Within r2SCAN meta-GGA, In8AlGaAs10 (space group Cm) (-1% uniaxial strain along [010]) is found to have a volume per atom of 27 Å^3/atom. Within r2SCAN+rVV10, rhombohedral PbSrSTe (space group No. 160) is found to have a volume per atom of 31 Å^3/atom. Within rev-vdW-DF2, beta-TeO2 (space group Pbca) (+1.6% uniaxial strain along [001]) is found to have a volume per atom of 15 Å^3/atom. In experiments on unstrained TeO2 (Pbca), the volume is 15.36 Å³/atom (diffraction). Within SevenNet-l3i5 (machine-learned potential), Ag3AsSe3 (space group R3c) is found to have a volume per atom of 25 Å^3/atom. In the lab, it shows a volume of 23.06 Å³/atom (diffraction). Within r2SCAN meta-GGA, monoclinic BaAl2ZrO6 (barium aluminum zirconium oxide) (space group No. 14) (-2.4% biaxial strain parallel to (001)) is found to have a volume per atom of 13 Å^3/atom. cubic ZnNi3S4 (zinc nickel sulfide) (space group No. 215) was studied in MACE-MPA-0 (machine-learned potential), where its volume per atom equals 18 Å^3/atom. MgCd3Nb4Bi4 (space group Amm2) was studied in DFT (PBEsol), where its volume per atom equals 22 Å^3/atom. Within DFT (PBEsol), rhombohedral PtAuAg2 intermetallic (space group No. 166) (-1.2% uniaxial deformation along [0001]) is found to have a volume per atom of 16 Å^3/atom. Within HSE06+D3, monoclinic ZrTeSe4 (space group No. 12) (-1.5% biaxial strain parallel to (100)) is found to have a volume per atom of 27 Å^3/atom. Within r2SCAN meta-GGA, tetragonal MgMn2Rh3 intermetallic (space group No. 123) is found to have a volume per atom of 14 Å^3/atom. monoclinic ZnGa2Po4 (space group No. 5) was studied in PET-MAD-S 1.6 (machine-learned potential), where its volume per atom equals 33 Å^3/atom. Within MACE-MPA-0 (machine-learned potential), fluorite TiO2 (space group Fm-3m) is found to have a volume per atom of 9 Å^3/atom. Measurements on TiO2 (P42/mnm) find a volume of 10.41 Å³/atom (diffraction). monoclinic Zn4PbGeO8 (space group No. 12) was studied in HSE06 hybrid DFT, where its volume per atom equals 11 Å^3/atom. trigonal Ba3FeSn2O9 (barium iron tin oxide) (space group No. 164) (under an applied pressure of 5 GPa) was studied in MACE-MPA-0 (machine-learned potential), where its volume per atom equals 14 Å^3/atom. Within r2SCAN meta-GGA, tetragonal MoTlOF2 (space group No. 123) is found to have a volume per atom of 15 Å^3/atom. Within MS-PBEl, Hf6RuRh (space group I4/mmm) is found to have a volume per atom of 19 Å^3/atom. Within DFT (PBEsol), rhombohedral Sn3GeSe4 (space group No. 160) (-0.5% uniaxial deformation along [0001]) is found to have a volume per atom of 26 Å^3/atom. rhombohedral La2PbTiO6 (lanthanum lead titanium oxide) (space group No. 146) was studied in SevenNet-0 (machine-learned potential), where its volume per atom equals 16 Å^3/atom. triclinic Sb2S7 (space group No. 2) (-3% biaxial strain parallel to (001)) was studied in r2SCAN+D3(BJ), where its volume per atom equals 25 Å^3/atom. Within MACE-MPA-0 (machine-learned potential), rhombohedral Li6UO6 (lithium uranium oxide) (space group No. 166) (+1% uniaxial deformation along [1-100]) is found to have a volume per atom of 12 Å^3/atom. Experimentally, unstrained Li6UO6 (R-3m) has a volume of 11.35 Å³/atom (diffraction). Within DFT (PBEsol), Fe4Sn5Si3 (space group C2) is found to have a volume per atom of 18 Å^3/atom. Within DFT (PBEsol), ZnAl4As4S (space group R3m) is found to have a volume per atom of 22 Å^3/atom. Within r2SCAN meta-GGA, tetragonal TaPd intermetallic (space group No. 129) (+2% uniaxial deformation along [100]) is found to have a volume per atom of 16 Å^3/atom. orthorhombic Ni3Ag intermetallic (space group No. 25) was studied in EAM (force field), where its volume per atom equals 13 Å^3/atom. tetragonal ScPb2TaO6 (scandium lead tantalum oxide) (space group No. 127) (-2% uniaxial deformation along [100]) was studied in r2SCAN meta-GGA, where its volume per atom equals 13 Å^3/atom. tetragonal Ni2CdZn2Se5 (nickel cadmium zinc selenide) (space group No. 119) was studied in DFT (PBEsol), where its volume per atom equals 22 Å^3/atom. Within DFT-LDA, orthorhombic MgZnPI (space group No. 25) is found to have a volume per atom of 27 Å^3/atom. orthorhombic Ru4SiGe (space group No. 31) was studied in r2SCAN meta-GGA, where its volume per atom equals 13 Å^3/atom. tetragonal CrPd2Ag intermetallic (space group No. 123) (under an applied pressure of 16 GPa) was studied in DFT (PBEsol), where its volume per atom equals 14 Å^3/atom. Cr3Ir (space group Pm-3n) (at 10 GPa) was studied in rMS-RPBEl, where its volume per atom equals 12 Å^3/atom. In experiments on Cr3Ir (Pm-3n) at ambient pressure, the volume is 12.71 Å³/atom (diffraction). Within AM05, stannite-type Cu2CdSnSe4 is found to have a volume per atom of 25 Å^3/atom. In experiments on it, the volume is 24.26 Å³/atom (diffraction). Within SevenNet-l3i5 (machine-learned potential), rhombohedral YCo2NiGa4 intermetallic (space group No. 166) is found to have a volume per atom of 15 Å^3/atom.